{"compound": "TaNbVC2N", "space_group": "Pm", "method": "SCAN", "remark": "doubtful: it includes the strain energy of another functional's geometry", "energy of mixing from TaNbVN3 and TaNbVC3 in the P-6 structure [meV/atom]": -10.58}
{"compound": "PdNiSi2(001) surface", "space_group": "P21, no. 4", "system": "d_slab = 9.3 Å", "method": "GGA-PBEsol", "surface energy [J/m²]": 0.85}
{"compound": "TiTaC2(10-10) surface", "space_group": "R-3m, no. 166", "system": "d_slab = 3.6 Å", "method": "LDA", "work function [eV]": 3.76}
{"compound": "zinc blende aluminum phosphide", "system": "neutral P-site vacancy, supercell size: 54 atoms", "method": "LDA", "remark": "doubtful: the moment doesn't fit the electron count, so bands are partly filled on this k-mesh", "theoretical widest gap near the Fermi level [eV]": 1.062, "theoretical gap between filled and empty levels [eV]": 0.000, "experiment": "undoped AlP (zincblende, F-43m): band gap 2.45 eV (298 K, indirect)"}
{"compound": "ordered Mg0.5Zn0.5O(11-20) surface", "space_group": "R3m, no. 160", "system": "d_slab = 4.9 Å", "method": "GGA-PBE", "surface energy [J/m²]": 1.11}
{"compound": "SnSSe", "space_group": "P3m1, no. 156", "method": "PBEsol+D3(BJ)", "theoretical widest gap near the Fermi level [eV]": 0.331, "theoretical gap between filled and empty levels [eV]": 0.331, "experiment": "SnSSe (alloy, P-3m1): band gap 1.59 eV (nanostructure, diffuse reflectance)"}
{"compound": "NbMn(010) surface", "space_group": "Cmmm, no. 65", "system": "d_slab = 6.8 Å", "method": "GGA-PBE", "work function [eV]": 4.33}
{"compound": "Cs3SnPb2I9", "space_group": "P-3m1, no. 164", "method": "BLYP+D3", "hole mass (harmonic mean over directions) [m_e]": 0.107}